DFT results

Within DFT (PBEsol), NaTiSe$_2$ (space group R$\bar{3}$m, rhombohedral) is found to have a ρ$_{calc}$ of 4.686 g cm⁻³, an average distance from each atom to its closest neighbor of 2.670 Å, a lattice parameter a of 3.648 Å, a unit cell dimension c of 21.11 Å and an average nearest-neighbor distance at the 3-coordinate Se site of 2.588 Å. Experimentally, NaTiSe2 (R-3m) has a = 3.695 Å.
Within r2SCAN meta-GGA, gallium antimonide-I is found to have a mean atomic volume of 28.8 A^3/atom.
Within r2SCAN meta-GGA, rhombohedral antimony (under 1 GPa) is found to have a ħω_p (directional average) of 2.605 eV, a Drude ħω_p (ab-plane component) of 2.976 eV, a Drude plasma energy ħω_p along the c axis of 1.625 eV, a ρ × λ (directional average) of 74.54 10⁻¹⁶ Ω m², an in-plane ρ$_0$ × λ (⊥ c) of 58.19 10⁻¹⁶ Ω m² and a bulk resistivity × MFP, c direction of 170.2 10⁻¹⁶ Ω m².
Within SCAN, NaCl-type scandium monoselenide is found to have a mean atomic volume of 20.3 A^3/atom. Experiment gives ScSe (Fm-3m) a volume of 20.09 Å³/atom (diffraction).
Within GFN1-xTB (tight binding), SnSi$_5$ (space group I$\bar{4}$m2, tetragonal) is found to have a c$_{44}$ of 42.09 GPa, an isotropic Poisson ratio (VRH) of 0.302, an empirically predicted hardness H$_V$ of 5.569 GPa, a longitudinal sound velocity v$_l$ (polycrystalline) of 6.519 km/s, a polycrystalline transverse sound velocity of 3.469 km/s and a Debye temperature derived from elastic moduli of 403.4 K.
NbMoGe$_4$ (space group P4/mmm, tetragonal) was studied in RPBE, where its calculated E$_{gap}$ equals 0.00 eV.
orthorhombic SiS2 (space group Ibam) (+1.2% uniaxial strain along [100]) was studied in PBEsol on HSE06 bands with spin–orbit coupling, where its directionally averaged electron mobility at 300 K equals 67.88 cm²/(V s), its electron mobility along the stress direction at 300 K equals 81.85 cm²/(V s), its μ$_n$ (⊥ stress, avg., 300 K) equals 60.90 cm²/(V s), its 300 K hole mobility μ$_p$, avg. over crystal directions equals 27.47 cm²/(V s), its hole mobility along the stress direction at 300 K equals 36.27 cm²/(V s) and its mean transverse hole mobility μ$_h$ (⊥ loading axis, T = 300 K) equals 23.07 cm²/(V s).
Within DFT (PBEsol), quartz (silica) (space group P3$_1$21, trigonal) (under biaxial strain of -2.4% in the (0001) plane) is found to have an energy relative to the unstrained structure of 4.642 meV atom⁻¹ and an average in-plane stress (σ$_{xx}$ + σ$_{yy}$)/2 (tensile > 0) of -2.064 GPa.
alpha-magnesium was studied in LAK, where its DOS near E$_F$ (about ±0.4 eV) equals 0.346 states/eV per atom.
Within PET-OMat-S (machine-learned potential), ZrTi2N3 (space group P-3m1) is found to have a formation energy of -1.75 eV per atom.
WRuSi (space group F-43m) was studied in rev-vdW-DF2, where its DOS near E$_F$ (about ±0.2 eV) equals 0.132 states/eV per atom.
beta-PdCu was studied in DFT (PBEsol), where its mean Fermi speed equals 3.726 10⁵ m/s, its isotropic shear modulus μ (Hill approximation) equals 53.17 GPa, its E$_{Hill}$ equals 145.6 GPa, its c$_{11}$ equals 208.8 GPa, its c$_{12}$ equals 173.3 GPa and its c$_{44}$ equals 106.3 GPa.